DFT results

Task: estimate the HSE result for the Lu2WO6(001) surface (space group P2/c, monoclinic) (outermost layer a half layer of Lu, subsurface 2 O, from the bulk band edges).
Answer: ionisation energy 7.32 eV

Q: What does HSE give for the La5O2NS4(201) surface (space group C2/m, monoclinic) (outermost layer S, subsurface N, from the bulk band edges)?
A: The ionisation energy is 5.13 eV.

Q: What does r²SCAN give for the Ba2Mn2OSe2F2(001) surface (space group I4/mmm, tetragonal) (outermost layer a half layer of Se, subsurface Mn2O, from the bulk band edges)?
A: The ionisation energy is 5.49 eV.

Task: estimate the HSE result for the SrCa2SnTe4(001) surface (space group P2/m, monoclinic) (outermost layer a half layer of SrSn, subsurface 2 Te, from the bulk band edges).
Answer: ionisation energy 3.44 eV

Task: estimate the r2SCAN+U result for the (010) surface of La2NiO4 (space group Cmce) (ending in O over La, from the bulk band edges).
Answer: ionisation energy 3.43 eV

Task: estimate the r2SCAN+rVV10 result for the (1-11) surface of C30H28CuN8O6S2 (space group P-1) (ending in H (out of C2H2) over H (out of CH), O, half a plane of C4H6, H, C (out of CH), H, H2N, C2H (out of C2H2) and C, from the bulk band edges).
Answer: ionisation energy 5.75 eV

Q: What does r²SCAN give for the BaAl4S7(100) surface (space group Pmn2_1, orthorhombic) (outermost layer a half layer of BaS, subsurface AlS2, from the bulk band edges)?
A: The ionisation energy is 5.74 eV.

Q: What does r²SCAN give for the (10-10) surface of SrAs2O6 (space group P63/mcm) (ending in half a plane of SrO2 over As, from the bulk band edges)?
A: The ionisation energy is 7.41 eV.

Q: What does r²SCAN give for the Ge5Si11(001) surface (space group Cm, monoclinic) (outermost layer a half layer of Ge, subsurface Si, Si, Ge, Si, Si, Si, Si, Si and Si, from the bulk band edges)?
A: The ionisation energy is 4.82 eV.

Task: estimate the HSE result for the CuCdVO4(100) surface (space group Cmcm, orthorhombic) (outermost layer O, subsurface CuCdVO2, from the bulk band edges).
Answer: ionisation energy 5.77 eV

Task: estimate the r2SCAN+rVV10 result for the KAl2Br7(001) surface (space group P2_1/c, monoclinic) (outermost layer Br (out of KBr3), subsurface AlBr, Br, KBr2 (out of KBr3) and Br, from the bulk band edges).
Answer: ionisation energy 7.62 eV

Task: estimate the HSE result for the (100) surface of Ba2InNbO6 (space group Fm-3m) (ending in InNbO4 over O, from the bulk band edges).
Answer: ionisation energy 6.86 eV

Task: estimate the HSE result for a (110)-oriented surface of titanite (CaTiSiO5) (space group C2/c, monoclinic) (outermost layer O, subsurface CaSiO, from the bulk band edges).
Answer: ionisation energy 8.84 eV

Task: estimate the r2SCAN+rVV10 result for the GeTe2(001) surface (space group I-42d, tetragonal) (outermost layer a half layer of Ge, subsurface 2 Te, from the bulk band edges).
Answer: ionisation energy 5.27 eV

Task: estimate the r²SCAN result for the In4Sn3O12(10-4) surface (space group P1, triclinic) (outermost layer O, subsurface 4 O, from the bulk band edges).
Answer: ionisation energy 7.20 eV

Q: What does HSE give for the LiSrP(10-10) surface (space group P6_3/mmc, hexagonal) (outermost layer Li (out of LiP), subsurface P (out of LiP) and 2 Sr, from the bulk band edges)?
A: The ionisation energy is 3.31 eV.

Task: estimate the r²SCAN result for the Y2SiO4S(011) surface (space group Pbcm, orthorhombic) (outermost layer O, subsurface S, from the bulk band edges).
Answer: ionisation energy 4.86 eV

Q: What does r2SCAN+rVV10 give for the Mg2CdZnSe4(102) surface (space group I-42m, tetragonal) (outermost layer Mg2CdZnSe4, subsurface Mg2CdZnSe4, from the bulk band edges)?
A: The ionisation energy is 6.30 eV.

Task: estimate the r²SCAN result for the Zn4P6N12S(211) surface (space group I-43m, cubic) (outermost layer a half layer of N, subsurface 2 P, from the bulk band edges).
Answer: ionisation energy 7.03 eV

Task: estimate the r²SCAN result for the (010) surface of Bi3TaO7 (space group C2221) (ending in O (out of 4 O) over 2 Bi, 3 O (out of 4 O) and 2 O, from the bulk band edges).
Answer: ionisation energy 5.09 eV

Task: estimate the HSE result for the ScAl3C3(0001) surface (space group P6_3/mmc, hexagonal) (outermost layer a half layer of Sc, subsurface C, from the bulk band edges).
Answer: ionisation energy 1.73 eV

Task: estimate the r²SCAN result for the (010) surface of SrCaYBiO6 (space group P-1) (ending in O over O and Ca, from the bulk band edges).
Answer: ionisation energy 6.55 eV

Task: estimate the HSE result for the BaLa2S4(100) surface (space group Pnma, orthorhombic) (outermost layer Ba, subsurface S, from the bulk band edges).
Answer: ionisation energy 4.78 eV

Experimentally, SrTiO3 (cubic perovskite, Pm-3m) has an ionisation energy of 7.5 eV ((001) face, photoelectron spectroscopy).
Task: estimate the r²SCAN result for the SrTiO3(011) surface (space group Imma, orthorhombic) (outermost layer SrO2, subsurface Ti, from the bulk band edges).
Answer: ionisation energy 4.98 eV